How well do first-principles methods describe LiLa2IrO6 (P21/c)?

Volume. Calculations give 12.67 Å³/atom with PBE and 12.33 Å³/atom with r2SCAN. In the lab it is 12.29 Å³/atom (diffraction).